{"compound": "VNbO4", "space_group": "Cmmm", "method": "PBEsol", "formation energy from the elements [eV atom⁻¹]": -2.59}
{"compound": "rock-salt CsH", "space_group": "Fm-3m", "method": "PBE", "polycrystalline shear modulus in the Voigt-Reuss-Hill approximation [GPa]": 6.87, "Hill-averaged Young's modulus [GPa]": 16.50, "elastic constant C11 [GPa]": 21.11, "elastic constant C12 [GPa]": 3.21, "elastic constant C44 [GPa]": 5.76}
{"compound": "CdHgZn2Se4", "space_group": "P3m1", "system": "+2% biaxial strain in the (11-20) plane", "method": "PBE", "total energy per atom referenced to zero strain [meV atom⁻¹]": 4.990, "average in-plane stress (tensile positive) [GPa]": 1.574}
{"compound": "orthorhombic FeCo2Ni", "space_group": "Pmm2", "method": "PBE", "formation energy from the elements [eV atom⁻¹]": -0.01}
{"compound": "cubic LaAlO3", "space_group": "Pm-3m", "method": "r2SCAN", "theoretical E_g (direct) [eV]": 4.146, "measured": "LaAlO3 (R-3c): band gap = 5.6 eV (single crystal, optical measurement)"}
{"compound": "CdZn2S3", "space_group": "I-4m2", "system": "-2% biaxial strain in the (001) plane", "method": "PBE", "theoretical electronic band gap [eV]": 1.52}
{"compound": "hexagonal BaCuBi", "space_group": "P63/mmc", "system": "under 1 GPa pressure", "method": "WC", "V/N [A^3/atom]": 28.8, "measured": "BaCuBi (P63/mmc) at ambient pressure: volume = 30.43 Å³/atom (diffraction)"}
{"compound": "CrMoN2", "space_group": "P-3m1", "system": "+1% biaxial strain in the (0001) plane", "method": "PBEsol", "(0001) out-of-plane strain [%]": -0.540}
{"compound": "2H-CuGaO2", "space_group": "P63/mmc", "method": "MS2", "formation energy from the elements [eV atom⁻¹]": -1.32}
{"compound": "monoclinic BiVSe4", "space_group": "Cm", "system": "under 0.5 GPa pressure", "method": "LDA", "V/N [A^3/atom]": 22.5}
{"compound": "SrCu2B2O6", "space_group": "I4/mcm", "method": "PBE", "remark": "not the ground state", "lattice parameter a [Å]": 9.127, "lattice constant c [Å]": 6.873, "mass density [g cm⁻³]": 3.856, "average nearest-neighbour interatomic distance [Å]": 1.602, "measured": "a = 9.001, c = 6.655 Å (diffraction); SrCu2B2O6 (tetragonal, I-42m): density = 4.1 g/cm³"}
{"compound": "Rh", "space_group": "Fm-3m", "system": "at 6 GPa", "method": "PBEsol", "V/N [A^3/atom]": 13.3, "measured": "Rh (Fm-3m) at ambient pressure: volume = 13.75 Å³/atom (diffraction)"}
{"compound": "FePb2TaO6", "space_group": "C2/m", "method": "PBE", "remark": "doubtful: it includes the strain energy of another functional's geometry", "formation energy from the elements [eV atom⁻¹]": -1.76}
{"compound": "hexagonal Mn2CoAuGe2", "space_group": "P-6m2", "method": "PBEsol", "remark": "not the ground state", "mass density [g cm⁻³]": 10.26, "average nearest-neighbour interatomic distance [Å]": 2.456, "lattice parameter a [Å]": 4.211, "lattice constant c [Å]": 5.388, "average nearest-neighbor distance at the 11-coordinate Au site [Å]": 2.694}
{"compound": "SrNiMn2O6", "space_group": "C2/m", "method": "r2SCAN", "largest on-site spin moment [μB]": 3.280}
{"compound": "BeCdSi2P4", "space_group": "I-4", "system": "at 4 GPa", "method": "PBE", "softest optical mode frequency at q = 0 (negative if unstable) [cm⁻¹]": 99.27, "mean electronic dielectric constant ε_∞": 10.46, "orientationally averaged refractive index in the long-wavelength limit": 3.234}
{"compound": "tetragonal CoNiSi4", "space_group": "P4/mmm", "method": "GFN1-xTB (tight binding)", "remark": "without LO-TO splitting", "highest-frequency Γ mode without LO–TO splitting [cm⁻¹]": 353}
{"compound": "Na2LaYO4", "space_group": "C2/m", "method": "LDA (VWN)", "harmonic average of the effective mass of holes over crystal directions [m_0]": 1.472}
{"compound": "orthorhombic NbTiSi2", "space_group": "Pmmm", "method": "PBEsol", "remark": "doubtful: it includes the strain energy of another functional's geometry", "formation energy from the elements [eV atom⁻¹]": -0.51}
{"compound": "rhombohedral Na2SnWO6", "space_group": "R-3", "method": "PET-OMAD-S (machine-learned potential)", "elastic constant C11 [GPa]": 248.4, "elastic constant C12 [GPa]": 91.88, "elastic constant C13 [GPa]": 87.66, "elastic constant C33 [GPa]": 223.5, "elastic constant C44 [GPa]": 0.69}
{"compound": "cubic ZnCd3Se4", "space_group": "P-43m", "method": "PBE", "V/N [A^3/atom]": 27.9}
{"compound": "NaScF4", "space_group": "P-6", "system": "-1% biaxial strain in the (11-20) plane", "method": "LDA", "remark": "doubtful", "CBM effective mass [m_0]": 6.65}
{"compound": "tetragonal SiS2", "space_group": "I-42d", "system": "-1.5% strain applied along the [100] axis", "method": "SevenNet-l3i5 (machine-learned potential)", "remark": "without LO-TO splitting", "highest-frequency Γ mode without LO–TO splitting [cm⁻¹]": 506, "measured": "unstrained SiS2 (bulk chain structure of edge-sharing tetrahedra, Ibam): highest zone-centre phonon = 630 cm⁻¹ (Raman)"}
{"compound": "cubic Ti2C", "space_group": "Fd-3m", "system": "under biaxial strain of +1.5% in the (001) plane", "method": "PET-OMat-S (machine-learned potential)", "total energy per atom referenced to zero strain [meV atom⁻¹]": 2.503, "average in-plane stress (tensile positive) [GPa]": 1.901}
{"compound": "tetragonal Cs2InBiCl6", "space_group": "P4/mmm", "method": "MACE-MPA-0 (machine-learned potential)", "bulk modulus [GPa]": 20}
{"compound": "Ta4CN3", "space_group": "R-3m", "system": "at 2.5 GPa", "method": "PBEsol", "density of states within about 0.2 eV of the Fermi energy [states/eV per atom]": 0.358}
{"compound": "ilmenite CdSnO3", "space_group": "R-3", "system": "+0.8% strain applied along the [0001] axis", "method": "LDA", "theoretical electronic band gap [eV]": 0.95, "measured": "unstrained CdSnO3 (ilmenite, R-3): band gap = 3.07 eV"}
{"compound": "monoclinic PdAu4Cu3Sn4", "space_group": "C2/m", "method": "LDA", "V/N [A^3/atom]": 17.4}
{"compound": "Zr2V", "space_group": "P-6m2", "method": "revPBE", "density of states within about 0.2 eV of the Fermi energy [states/eV per atom]": 1.300}
{"compound": "tetragonal Fe6CoPt", "space_group": "P4/mmm", "system": "under biaxial strain of +1.6% in the (100) plane", "method": "r2SCAN", "density of states within about 0.2 eV of the Fermi energy [states/eV per atom]": 0.419, "spin polarisation in the vicinity of the Fermi level [%]": -39.39, "largest on-site spin moment [μB]": 2.968}
{"compound": "tetragonal NiFe", "space_group": "P4mm", "system": "under biaxial strain of -1% in the (001) plane", "method": "PBEsol", "net spin moment [μB/atom]": 1.60, "measured": "unstrained Fe0.5Ni0.5 (alloy, Fm-3m): saturation moment per atom = 1.69 μB (experimental value quoted from Swartzendruber et al.)"}
{"compound": "InGaSe2", "space_group": "P-6m2", "method": "GW (G₀W₀@PBE)", "theoretical E_g (direct) [eV]": 1.382}